First-principles data

compound, space group, measured, functional, ε_∞ (isotropic average), orientationally averaged refractive index in the long-wavelength limit
hexagonal LaScO3, P-6m2, "LaScO3 (Pnma): refractive index 2.15 (film, ellipsometry at 400 nm)", DFT-r2SCAN, 3.676, 1.917